With HSE06 hybrid DFT, we obtain for rhombohedral CsCu2SCl (R-3m, No. 166) a calculated bandgap energy of 3.13 eV. With r2SCAN meta-GGA, we obtain for rhombohedral La2S (R-3m, No. 166) a calculated bandgap energy of 0.00 eV. With r2SCAN+rVV10, we obtain for monoclinic Na2MgGeS4 (Pc, No. 7) a calculated bandgap energy of 3.12 eV. With DD-r2SCANH with spin-orbit coupling, we obtain for orthorhombic TlF (Pbcm, No. 57) a calculated bandgap energy of 4.26 eV. With HSE06 hybrid DFT, we obtain for orthorhombic NaF3 (Pnnm, No. 58) a calculated bandgap energy of 4.53 eV. With r2SCAN+rVV10, we obtain for rhombohedral Li3BaCd2P3 (R3m, No. 160) a calculated bandgap energy of 1.04 eV. With HSE06 hybrid DFT, we obtain for monoclinic AlO(NO3) (P21/m, No. 11) a calculated bandgap energy of 5.11 eV. With r2SCAN+rVV10, we obtain for orthorhombic SnF2 (Pbcn, No. 60) a calculated bandgap energy of 3.21 eV. Calculations on Y2ZnO4 (I4/mmm) with r2SCAN meta-GGA yield a calculated bandgap energy of 1.34 eV. Calculations on cubic Ca(OH)F (P213, No. 198) with HSE06 hybrid DFT yield a calculated bandgap energy of 7.38 eV. With HSE06 hybrid DFT, we obtain for monoclinic SmNbO4 (C2/c, No. 15) (remark: 4f levels left out) a calculated bandgap energy of 5.25 eV. Experiment gives it a band gap of 4.95 eV (monoclinic fergusonite, powder, UV-vis diffuse reflectance). Calculations on orthorhombic SrWO2N (Pmma, No. 51) with r2SCAN meta-GGA yield a calculated bandgap energy of 0.00 eV. With HSE06 hybrid DFT, we obtain for monoclinic Cs3Pb2F7 (C2/c, No. 15) a calculated bandgap energy of 4.71 eV. Calculations on tetragonal Nb4CuGe3 (I4/mcm, No. 140) with r2SCAN meta-GGA yield a calculated bandgap energy of 0.00 eV. With r2SCAN meta-GGA, we obtain for monoclinic NaHg2ScO4 (P2/m, No. 10) a calculated bandgap energy of 2.38 eV. Calculations on tetragonal Rb2HgCl4 (P4/mmm, No. 123) with HSE06 hybrid DFT yield a calculated bandgap energy of 2.95 eV.